La3YO6 in Ia-3 was studied in r²SCAN, where its lattice contribution to the thermal conductivity along a at 300 K (Boltzmann transport, r2SCAN functional) equals 6.42 W/m·K, its κ_ph(300 K) parallel to b from the Peierls–Boltzmann equation at the r²SCAN level equals 6.42 W/m·K, its r2SCAN BTE lattice thermal conductivity along c at 300 K equals 6.42 W/m·K, its Λ_50 at 300 K (phonon BTE, r2SCAN) equals 87.9 nm, its isotopically pure average lattice thermal conductivity at 300 K (r2SCAN, BTE) equals 6.42 W/m·K and its proportion of the scattering of heat-conducting phonons due to four-phonon processes at 300 K with the r²SCAN meta-GGA equals 2.59 %. As2Se3 in Pnma, #62 was studied in phonons at Γ and the response to a field (r2SCAN+rVV10), where its relative permittivity ε_r (static, AMSET input) equals 89.4 and its polar phonon effective energy ħω_eff equals 17 meV. Within r2SCAN+rVV10, BiTi2Zr in Cmcm, #63 is found to have an intermediate-to-maximum principal plasma frequency ratio of 0.99, a flat-surface absorptance averaged over the solar spectrum of 47 %, a daylight transmittance at a film thickness of 200 nm of 0.00 %, a localized surface plasmon resonance quality factor −ε_1/ε_2 at 555 nm of 0.00, a R at 555 nm of 51 % and a variation of reflectance R with polarisation at 555 nm of 1 points. Within r²SCAN, the (102) surface of Fe2Ir in I4/mmm is found to have a work function Φ of 4.59 eV. the (21-34) Pb2SeS surface in R-3m, #166 was studied in r2SCAN+rVV10, where its surface energy per unit area equals 0.43 J m⁻². CoAs2O6 in P-31m, #162 was studied in r²SCAN, where its highest zone-centre vibrational wavenumber excluding the longitudinal-optical (LO) shift equals 732 cm^-1, its IR intensity ratio I_max/ΣI equals 44 %, its IR intensity of the strongest mode equals 2689 km/mol per formula unit, its total integrated infrared absorption intensity per unit volume equals 68.62 km/mol per Å³ and its wavenumber of the most intense infrared absorption band equals 548 cm^-1. Cu2Ge in Pnma, #62 was studied in r²SCAN, where its ρ(300 K) equals 15.0 μΩ cm. Within r²SCAN, the (100) Co2FeMn surface in P4/mmm, #123 is found to have a surface energy per unit area of 2.61 J m⁻². Within r²SCAN, FeTbB in Pnma, #62 (wavelength: 633, thickness: 10) is found to have a smallest principal value of ħω_p of 1.19 eV, an intermediate-to-maximum principal plasma frequency ratio of 0.52, a R at 633 nm of 52 %, a localized surface plasmon resonance quality factor −ε_1/ε_2 at 633 nm of 0.02, a CIE L* of 75 and an a* of 1. In experiments on MnAsO4 (P21/c), the volume is 11.89 Å³/atom (293 K, diffraction). Within r²SCAN, MnAsO4 in P21/c, #14 is found to have an atomic volume of 12.0 Å³ per atom. Within a thermal average over PBEsol's bands (fitted to HSE06's), SrLiP in P63/mmc, #194 is found to have a conduction-band conductivity mass m*_σ based on HSE06 band energies of 0.474 m0. Within r²SCAN, Cr2NiS4 in C2/m, #12 is found to have a formation energy of -0.90 eV atom⁻¹.